vanadium aluminum carbide MAX phase in P63/mmc, biaxial ε∥ = -1%, (10-10) plane / optPBE-vdW / cell volume per atom 11.9 Å³/atom
Be2Si2PSb3 in C2 / r2SCAN meta-GGA / cell volume per atom 22.3 Å³/atom
Ba2GaNbO6 in Fm-3m / DFT (PBEsol) / cell volume per atom 12.9 Å³/atom
Ba2O5Tl2 in Ima2 / N12 / cell volume per atom 18.0 Å³/atom; vs measured: Ba2O5Tl2 (Pnma): volume = 18.17 Å³/atom (diffraction)
MoNb2Pt in Fm-3m / MS2 / cell volume per atom 16.6 Å³/atom
Ag2Sn3Sr in P6/mmm / MACE-MPA-0 (machine-learned potential) / cell volume per atom 27.1 Å³/atom
N8Ta5W3 in C2/m / r²SCAN+SOC / cell volume per atom 10.5 Å³/atom
Hf2PtS5Se in P3m1, under uniaxial strain of +1% in the [1-100] direction / HSE06+D3(BJ) / cell volume per atom 20.4 Å³/atom
Sr2Au3Ge in R-3m, +1.5% biaxial strain in the (0001) plane / HISS / cell volume per atom 23.2 Å³/atom
rock salt tin arsenide in Fm-3m, under 4 GPa pressure / DFT-LDA / cell volume per atom 21.8 Å³/atom
Ga2AlP2As in I-4m2, -2.25% biaxial strain in the (001) plane / DFT (PBEsol) / cell volume per atom 20.5 Å³/atom
AgNiRuTa in Pmmm / r2SCAN meta-GGA / cell volume per atom 14.4 Å³/atom
BrCl5CsSnTl in Imm2 / HSE06 hybrid DFT / cell volume per atom 33.2 Å³/atom
Li3PSe3Te in Cm / MACE-MPA-0 (machine-learned potential) / cell volume per atom 25.4 Å³/atom
PtRh in Pm-3m / MS-PBEl / cell volume per atom 14.6 Å³/atom
GaAl3P3Sb in Cm, -3% uniaxial strain along [010] / HSE06 hybrid DFT / cell volume per atom 22.1 Å³/atom
Fe2MnPd3 in P4/mmm / PET-OMat-S (machine-learned potential) (remark: not the ground state) / cell volume per atom 14.2 Å³/atom
LaFBrI in R3m / PET-MAD-S 1.6+D3(BJ) (machine-learned potential) / cell volume per atom 28.9 Å³/atom
BPSi2 in I-42d, under 6 GPa pressure / PBEsol+D3 / cell volume per atom 14.6 Å³/atom
Mg2STe in P3m1, -1% uniaxial strain along [0001] / DFT-LDA / cell volume per atom 26.6 Å³/atom
ordered HgSe0.6Te0.4 in Imm2 / Stillinger-Weber (force field) / cell volume per atom 30.3 Å³/atom
Be2Hg2STe3 in Pmm2 / HSE06 hybrid DFT / cell volume per atom 26.0 Å³/atom
Cs3LaS6Sc2 in Cm / DFT (PBEsol) / cell volume per atom 27.1 Å³/atom
palladium ditelluride in Pa-3 / DFT-LDA / cell volume per atom 23.0 Å³/atom; vs measured: PdTe2 (P-3m1): volume = 23.90 Å³/atom (113 K, diffraction)